* GaHf6N3 (space group P21/m): r2SCAN meta-GGA volume 15.3 Å3/atom
* Sr6Au2In (space group Immm): r2SCAN meta-GGA volume 37.1 Å3/atom
* Pd2Au6Ga (space group P-1): r2SCAN meta-GGA volume 16.8 Å3/atom
* FeInGaO4 (space group Imma): r2SCAN+U volume 11.6 Å3/atom
* CoPd3Te8 (space group C2/m): r2SCAN+rVV10 volume 24.0 Å3/atom
* Y3NiN (space group Cmcm): r2SCAN meta-GGA volume 20.0 Å3/atom
* Pd2ZnIn (space group Fm-3m): r2SCAN meta-GGA volume 15.8 Å3/atom
* KNa3Al4Se6 (space group C2/m): r2SCAN+rVV10 volume 24.8 Å3/atom
* LiCr2Se4 (space group P2/m): r2SCAN meta-GGA volume 20.2 Å3/atom
* Ca3Au8Ga3 (space group C2/m): r2SCAN meta-GGA volume 20.1 Å3/atom
* ZrTiGe (space group I4/mmm): r2SCAN meta-GGA volume 18.3 Å3/atom
* Y6C2OSe3 (space group C2/m): r2SCAN meta-GGA volume 19.6 Å3/atom
* Sr3NiGe2O8 (space group P-3m1): r2SCAN+U volume 13.5 Å3/atom
* RbBiP4O12 (space group C2/c): r2SCAN meta-GGA volume 13.7 Å3/atom
* NaBaB9O15 (space group R3c): r2SCAN meta-GGA volume 12.0 Å3/atom [lab value: volume = 11.88 Å³/atom (diffraction)]
* Y3Rh (space group Cmcm): r2SCAN meta-GGA volume 27.3 Å3/atom
* Y4TiCo5 (space group P4/mmm): r2SCAN meta-GGA volume 18.1 Å3/atom
* Tl2NiNp3O12 (space group C2/m): r2SCAN meta-GGA volume 17.2 Å3/atom
* Li2CuBr2Cl (space group Cmc21): r2SCAN meta-GGA volume 22.7 Å3/atom
* Hf2Ni2Be15 (space group R-3m): r2SCAN meta-GGA volume 9.5 Å3/atom
* Ag2CdIBr3 (space group P1): r2SCAN+rVV10 volume 31.7 Å3/atom
* Na3TmBr6 (space group C2): r2SCAN+rVV10 volume 29.6 Å3/atom
* Mn3Fe2Ti(PO4)6 (space group P1): r2SCAN+U volume 12.0 Å3/atom
* C8H8CuN2O6 (space group P21/c): r2SCAN+rVV10 volume 9.8 Å3/atom